Computed values

According to DFT-PBEsol, GeSi2C2Sn (Cm) (uniaxial [010] strain of +0.5%) has a DOS within ~0.2 eV of EF of 0.107 states/eV per atom, a strain energy Es of 0.141 meV/atom and a uniaxial tensile stress (negative in compression) of 0.696 GPa.

At the DFT-PBEsol level, Cu2ScGaO4 (P-3m1) (remark: doubtful) shows a hole effective mass mh* harmonically averaged over directions of 1.044 m_0, a C11 of 215.5 GPa, a C12 of 80.66 GPa, a C13 of 108.9 GPa, a C33 of 440.5 GPa and a νH of 0.353.

At the PBE+U level, Ba2SnTiO6 (P4mm) (remark: doubtful: it includes the strain energy of another functional's geometry) shows a structural energy difference relative to the P4/mmm form of -8.93 meV/atom.

At the DFT (r2SCAN) level, ordered Hf0.4Zr0.6Se2 (R-3m) shows a mean atomic volume of 22.3 A^3/atom.

According to CHGNet 0.3.0 (machine-learned potential), spinel Na2WO4 (uniaxial [111] strain of -3%) has a mean atomic volume of 14.2 A^3/atom. Experimentally, unstrained Na2WO4 (Fd-3m) has a volume of 13.59 Å³/atom (298 K, diffraction).

At the PBEsol+D3(BJ) level, Cd3BeS2Se2 (Cmm2) (remark: doubtful) shows a hole effective mass mh* harmonically averaged over directions of 0.912 m_0.

At the BLYP level, wolframite NiWO4 ([100] axis strained by +3%, remaining dimensions unchanged) (remark: not the ground state) shows a magnetization M of 0.33 μB/atom.

According to DFT-PBEsol, a two-dimensional structure of LiO4Cl has a mean 2D Young's modulus of 23.64 N/m.

At the revTPSS level, BaZrFe4P4 (C2/m) (under biaxial strain of +1.6% in the (100) plane) shows a DOS within ~0.2 eV of EF of 0.597 states/eV per atom.

According to DFT (LDA), a two-dimensional structure of ZrSSe has a formation enthalpy of -1.52 eV atom⁻¹.

At the PET-MAD-S 1.6+D3(BJ) (machine-learned potential) level, ordered Hf0.5Zr0.5Cl4 (P-1) (under biaxial strain of -2.4% in the (100) plane) shows a mean atomic volume of 26.6 A^3/atom.

At the DFT-PBEsol level, Sn2CGe (P-4m2) shows a mean atomic volume of 21.6 A^3/atom.

At the PBEsol0 level, GeC (P3m1) shows a computed minimum direct band gap of 4.971 eV.

According to DFT (r2SCAN), Ga3PSb2 (Imm2) has a computed energy gap of 0.51 eV.

At the MACE-MPA-0 (machine-learned potential) level, a two-dimensional structure of AgBP2S6 shows a wavenumber of the lowest-lying optical phonon at the Brillouin zone centre (negative if imaginary) of 27.84 1/cm.

According to DFT-PBE, Hg6STe5 (Cm) (remark: doubtful) has a formation enthalpy of -0.13 eV atom⁻¹.

According to DFT (r2SCAN), Li2ThN2 (P-3) (at 6 GPa) has a wavenumber of the lowest-lying optical phonon at the Brillouin zone centre (negative if imaginary) of 24.20 1/cm, an average high-frequency dielectric constant of 6.346, an orientationally averaged refractive index in the long-wavelength limit of 2.519 and an optical birefringence (extraordinary minus ordinary) of -0.370.

At the DFT-PBE level, GaTaC2 (P63mc) (fixed GaVC2 cell) shows a mean NN distance of 1.979 Å and a mean distance between the tantalum site and the 4 closest atoms of 2.009 Å.

According to DFT-PBEsol, MgCaZnO3 (P3m1) (remark: doubtful) has a hole effective mass mh* harmonically averaged over directions of 1.267 m_0.

According to hybrid DFT (HSE06), WMoSeTe3 (P3m1) (-0.8% biaxial strain in the (0001) plane) has a computed minimum direct band gap of 1.196 eV.

According to DFT (LDA), Sr2TiRuS6 (I4/m) has a DOS within ~0.2 eV of EF of 0.244 states/eV per atom.

At the PBE+D3(BJ) level, a two-dimensional structure of Hf4SSeTe6 shows a mean NN distance of 2.738 Å, a thickness between the outermost atoms of 10.31 Å, a lattice constant a of 3.836 Å, a b-axis length of 6.660 Å and a mean distance between the hafnium site and the 8 closest atoms of 3.049 Å.

According to DFT-PBEsol, MgCdGeSiO6 (R3) (under biaxial strain of -1.5% in the (0001) plane) has a conduction-band effective mass of 0.31 m_0.

At the hybrid DFT (HSE06) level, double perovskite Sr2CuTeO6 shows a max. atomic spin moment ms of 0.770 Bohr magnetons. Measurements on it find an ordered moment of 0.69 μB (for Cu, at 1.5 K, by neutron diffraction).